| Formula | Space group | System | Theory | Remark | Result | expt. |
|---|---|---|---|---|---|---|
| tetragonal ZnCdS₂ | P4̄m2, #115 | - | GW (G₀W₀@PBEsol) | doubtful: differences from other cells or methods may come from unequal k-meshes, smearings or other settings | calculated band gap 2.35 eV | - |
| zinc-blende BeSe | F-43m | - | PBEsol+D3 | - | Poisson's ratio (Hill average) 0.232; longitudinal speed of sound in a polycrystal 5.905 km/s; transverse speed of sound in a polycrystal 3.488 km/s; elastic Debye temperature 450.5 K | - |
| monoclinic Li₄Cl₃Br | C2/m, #12 | +2.4% biaxial strain parallel to (010) | PET-OMat-S+D3(BJ) (machine-learned potential) | - | energy relative to the unstrained cell 4.346 meV/atom; mean in-plane stress, positive in tension 1.695 GPa | - |
| Ta3Mo3C2N | P3 | - | r2SCAN | - | volume 13.0 Å³ per atom | - |
| tetragonal GaCuBS₄ | I4̄, #82 | - | PBE | - | density of states within about 0.2 eV of the Fermi level 0.503 states/eV per atom | - |
| monoclinic GaInO₃ | Cm, #8 | under uniaxial strain of +1.6% in the [001] direction | PBEsol | - | longest distance from O to its first shell of neighbours 2.179 Å; mean transverse strain -0.699 % | - |
| La2ZrTiO7 | Cmc21 | +2% uniaxial strain along [100] | PBEsol | - | volume 13.6 Å³ per atom | - |
| pyrophanite (TiMnO₃) | - | ε_biax = -4.5% in the (0001) plane, all other strains zero | r2SCAN | - | net moment 0.00 μB per atom | - |
| cubic Mn₂In₂O₇ | Fd3̄m, #227 | AFM, alternating (001) planes | PBEsol | - | net moment 0.00 μB per atom | - |
| triclinic Hg₄S₂SeTe | P1, #1 | P1 site ordering, fraction of unlike pairs = 58% | PET-OMat-S (machine-learned potential) | - | shear modulus (Hill average) 13.61 GPa; Young's modulus (Hill average) 36.84 GPa; highest zone-centre vibration of the computed cell 235.2 cm⁻¹; energy relative to the Cm order with 46% unlike pairs -6.858 meV/atom; Poisson's ratio (Hill average) 0.353; longitudinal speed of sound in a polycrystal 2.853 km/s | - |
| rhombohedral MgSiN₂ | R3m, #160 | lattice fixed to that of MgGeN₂ | LDA | - | shear modulus (Hill average) 75.31 GPa; Young's modulus (Hill average) 182.9 GPa; elastic constant C11 228.8 GPa; elastic constant C12 70.78 GPa; elastic constant C13 26.94 GPa | unstrained MgSiN2 (Pna21): shear modulus 113 GPa (powder), Young's modulus 281 GPa (powder) |
| monoclinic InSc₆YN₈ | Pm, #6 | - | AM05 | doubtful: the gap is so narrow that the bands may be crossed or inverted | calculated smallest direct gap 0.123 eV | - |
| cubic SnZrBa₂O₆ | Fm3̄m, #225 | P = 6 GPa | GW (G₀W₀@PBE) | - | calculated smallest direct gap 6.192 eV | BaZr0.5Sn0.5O3 (alloy, Pm-3m) at ambient pressure: band gap 4.2 eV (UV-vis diffuse reflectance at room temperature) |
| trigonal Ge₅Si | P3̄m1, #164 | -2% biaxial strain parallel to (0001) | PET-OMAD-S (machine-learned potential) | without LO-TO splitting | top optical phonon 399 cm⁻¹ | - |
| Ge3S2Se | P-3m1 | - | PBEsol | - | lowest optical phonon at the zone centre (negative if imaginary) -89.01 cm⁻¹ | - |
| orthorhombic Al₅Cu | Amm2, #38 | - | PBEsol | - | density of states within about 0.2 eV of the Fermi level 0.402 states/eV per atom | - |
| cubic AlSc₃Ge | Pm3̄m, #221 | - | PET-OMat-S (machine-learned potential) | - | volume 25.4 Å³ per atom | - |
| CsCl-type RuSc | - | - | PBEsol | without LO-TO splitting | top optical phonon 220 cm⁻¹ | - |
| rhombohedral SnSi₃ | R3̄m, #166 | - | GFN1-xTB (tight binding) | - | bulk modulus 82 GPa | - |
| orthorhombic Nb₂LiO₅ | Cmmm, #65 | under uniaxial strain of +1.5% in the [010] direction | r2SCAN | - | longest distance from Li to its first shell of neighbours 2.849 Å; mean transverse strain -0.209 % | - |
| Ge₂WCrTe₆ | - | 2D slab, under an in-plane biaxial strain of +2.4% | PW91 | - | calculated band gap 0.00 eV | - |
| trigonal W₄Se₇Te | P3m1, #156 | ε_biax = -3.6% in the (0001) plane, all other strains zero | PET-MAD-S 1.6+D3(BJ) (machine-learned potential) | - | energy relative to the unstrained cell 39.99 meV/atom; mean in-plane stress, positive in tension -8.882 GPa | - |
| Cd3MgSe4 | P-43m | - | PET-MAD-S 1.6 (machine-learned potential) | - | lowest optical phonon at the zone centre (negative if imaginary) 43.02 cm⁻¹ | - |
| orthorhombic VInO₄ | Cmmm, #65 | - | PBE | - | energy of formation -1.82 eV per atom | - |